TiRh3 (Pm-3m)
functional: PBE+D3
volume per atom: 13.8 A^3/atom
experimental value: volume 13.96 Å³/atom (diffraction)

manganese(II) metasilicate (#14)
functional: r²SCAN+D4
local spin moment on Mn: 4.17 μB

tetraboron carbide (#8)
functional: r²SCAN0
B0: 256 GPa
experimental value: B4C (R-3m): bulk modulus 234.9 GPa (ceramic, 298 K, ultrasonic)

Sr2Si5N8 (Pmn21)
functional: HSE06+D3
formation enthalpy: -1.42 eV/atom

Zr5Pb3 (#193)
functional: r2SCAN meta-GGA
volume per atom: 23.6 A^3/atom
experimental value: volume 23.04 Å³/atom (diffraction)

hexagonal gallium mononitride
functional: GGA-PBE
G_iso: 104 GPa
Young's modulus of a randomly oriented polycrystal: 260 GPa
Poisson's ratio (polycrystalline average): 0.248
elastic stiffness constant C11: 324 GPa
elastic stiffness constant C12: 113 GPa
elastic stiffness constant C13: 80.3 GPa
experimental value: shear modulus 120 GPa (isotropic average), Young's modulus 320 GPa, Poisson's ratio 0.23 (biaxial strain, survey of literature data, x-ray lattice strain), C11 390 GPa (wurtzite, single crystal, bulk), C12 145 GPa (wurtzite), C13 106 GPa (wurtzite, single crystal, bulk)

OsSb2 (Pnnm)
functional: DFT-LDA
formation enthalpy: -0.02 eV/atom
experimental value: formation enthalpy -22.2 kJ/mol (powder, high-temperature direct synthesis calorimetry)

tetragonal magnesium difluoride
functional: AM05
B0: 93 GPa
experimental value: bulk modulus 99.6 GPa (rutile, isothermal, ultrasonic)

CdI2-type cobaltous bromide
functional: vdW-DF-cx
lattice constant a: 3.654 angstrom
lattice constant c: 5.996 angstrom
experimental value: a = 3.69 Å

dicobalt silicate (#62)
functional: r²SCAN+U
formation enthalpy: -2.07 eV/atom
experimental value: formation enthalpy -353 kcal/mol (single crystal, 298 K)

perovskite YTiO3 (Pnma)
functional: PBE+D3
formation enthalpy: -3.28 eV/atom

sylvanite AgAuTe4
functional: AM05
volume per atom: 27.3 A^3/atom
experimental value: volume 27.81 Å³/atom (diffraction)